DFT results

PET-OMat-S (machine-learned potential) run on HgInGaSe4 (Aem2) finished: lowest zone-centre optic mode frequency (negative when imaginary) = 21.08 1/cm
PET-MAD-S 1.6 (machine-learned potential) run on W2MoSi6 (C222), biaxially strained by +1% in the (010) plane finished: mean atomic volume = 13.5 Å3/atom
HSE06@PBE run on BP (R-3m) finished: calculated smallest valence-to-conduction band gap at the same k-point = 3.303 eV [measured: BP (F-43m): smallest direct gap = 4.25 eV (film, photo- and electroreflectance)]
revPBE run on ZnIn2Se4 (Aem2), biaxially strained by -2.4% in the (001) plane finished: calculated electronic band gap = 1.04 eV [measured: unstrained ZnIn2Se4 (phase not stated): band gap = 1.82 eV (one of three discrepant reported values)]
PBEsol run on ordered Sn0.5Si0.5O2 (C2), at 2 GPa (remark: doubtful) finished: harmonic average of the effective mass of holes over crystal directions = 5.239 mₑ
LDA run on ZrMoN2 (P-6m2) (remark: doubtful: it includes the strain energy of another functional's geometry) finished: E_form = -1.29 eV/atom
PBE run on ZrVN2 (P4/mmm), +0.75% [110] uniaxial strain finished: DOS within ~0.2 eV of EF = 0.724 states/eV per atom, average Fermi velocity = 3.946 10⁵ m/s, spin polarisation in the vicinity of the Fermi level = 42.15 %, maximum local spin moment = 1.025 Bohr magnetons
AM05 run on Hf2VWMn4 (R-3m) (remark: doubtful: it includes the strain energy of another functional's geometry) finished: E_form = -0.16 eV/atom
PBEsol run on TaNb2C3 (P-3m1) finished: E_form = -0.66 eV/atom
PBEsol run on In2BN3 (P3m1) (remark: doubtful: the gap is so narrow that the bands may be inverted) finished: electron effective mass m* = 0.06 mₑ
r2SCAN+D4 run on NaMgSb (P4/nmm), constrained to the NaMgBi lattice finished: calculated smallest valence-to-conduction band gap at the same k-point = 1.622 eV
PBEsol run on KAs4O6I (P6/mmm) finished: electron effective mass m* = 0.38 mₑ
PBEsol run on CSi3 (P3m1) finished: DOS within ~0.2 eV of EF = 0.251 states/eV per atom, average Fermi velocity = 5.561 10⁵ m/s, Hill-averaged shear modulus GH = 56.73 GPa, E_Hill = 144.9 GPa, stiffness matrix element C11 = 143.7 GPa, stiffness matrix element C12 = 52.02 GPa
MACE-MPA-0+D3(BJ) (machine-learned potential) run on TiSnS4 (P3m1), +1% biaxial strain in the (0001) plane finished: mean atomic volume = 20.9 Å3/atom
AM05 run on WC-type NbN, at 12 GPa finished: calculated electronic band gap = 0.00 eV [measured: NbN (phase not stated) at ambient pressure: band gap = 0 eV (a metal, no gap)]
PBEsol run on Mo3S4Te2, atomically thin sheet finished: calculated smallest valence-to-conduction band gap at the same k-point = 1.591 eV
PET-OMat-S (machine-learned potential) run on ZrSi2 (Fddd) finished: mean atomic volume = 16.7 Å3/atom [measured: ZrSi2 (Cmcm): volume = 16.71 Å³/atom (diffraction)]
SevenNet-l3i5 (machine-learned potential) run on NaBaZrTaO6 (F-43m) finished: E_form = -2.93 eV/atom
rev-vdW-DF2 run on Ge2MnS4, atomically thin sheet finished: E_form = -0.45 eV/atom
LDA run on SnC (Fm-3m) (remark: doubtful: it includes the strain energy of another functional's geometry) finished: E − E(Imm2) = 196.1 meV atom⁻¹
GFN1-xTB (tight binding) run on Sn3Ge6Si (R3m), -1% biaxial strain in the (0001) plane finished: total energy per atom referenced to zero strain = 1.943 meV atom⁻¹, average in-plane stress (tensile positive) = -1.150 GPa
PBEsol run on Na2HfMoO6 (R3), +1.5% uniaxial strain along [1-100], other dimensions held finished: calculated smallest valence-to-conduction band gap at the same k-point = 1.763 eV
PBE run on VSe2, atomically thin sheet, strained +2% along both in-plane axes finished: magnetization M = 0.33 Bohr magnetons per atom
GW (G₀W₀@PBE) run on LaNbO4 (P-4m2) finished: calculated electronic band gap = 2.28 eV [measured: LaNbO4 (monoclinic fergusonite, C2/c): band gap = 4.35 eV (powder, UV-vis diffuse reflectance)]
PBE run on CrFeO3 (R32) finished: unit-cell parameter a = 5.020 Å, c = 13.67 Å, ρ_calc = 5.204 g cm⁻³, mean distance to the closest neighbouring atom = 1.954 Å, shortest Cr–X distance (X in the first shell) = 1.951 Å, first-shell Cr bond distance (max.) = 2.030 Å [measured: CrFeO3 (R-3c): density = 5 g/cm³]
MACE-MPA-0+D3(BJ) (machine-learned potential) run on KNbS3 (R3m) finished: lowest zone-centre optic mode frequency (negative when imaginary) = 77.69 1/cm
MACE-MPA-0 (machine-learned potential) run on TiNiAl2 (I4/mmm) finished: E_form = -0.34 eV/atom
SCAN run on Ge2Y2Te5 (P-3m1) (remark: doubtful: it includes the strain energy of another functional's geometry) finished: E_form = -0.84 eV/atom
PBE run on B2 VRu (Pm-3m) finished: mean atomic volume = 13.6 Å3/atom [measured: volume = 13.37 Å³/atom (diffraction)]
PBEsol run on TiSnSi2O8 (Pm) finished: E_form = -2.54 eV/atom
PBEsol run on ordered InCl0.5Br0.5, atomically thin sheet, strained +1% along both in-plane axes finished: electron effective mass m* = 0.30 mₑ
PBEsol run on B2AsSb (R3m), constrained to the B2PSb lattice finished: electron effective mass m* = 0.29 mₑ